Simulation summary

Calculations on CsRbSn2Br6 (space group P4/mmm) with PET-OMat-S (machine-learned potential) (remark: without LO-TO splitting) yield a top zone-centre optical mode of 144 cm⁻¹.
With DFT (LDA), we obtain for Ge2Ga2Te5 (space group #164) (remark: without LO-TO splitting) a top zone-centre optical mode of 183 cm⁻¹.
When PbS (Fm-3m) is measured, the highest zone-centre phonon is 65.04 cm⁻¹ (300 K, zone-centre TO phonon). With DFT (LDA), we obtain for PbS (space group P63mc) (remark: without LO-TO splitting) a top zone-centre optical mode of 246 cm⁻¹.
In the lab, unstrained SnS2 (P-3m1) shows a highest zone-centre phonon of 339 cm⁻¹ (single crystal, room-temperature far-infrared reflectivity). Calculations on 2H-SnS2 (space group #164) (+1% biaxial strain in the (0001) plane) with PET-OMAD-S+D3(BJ) (machine-learned potential) (remark: without LO-TO splitting) yield a top zone-centre optical mode of 327 cm⁻¹.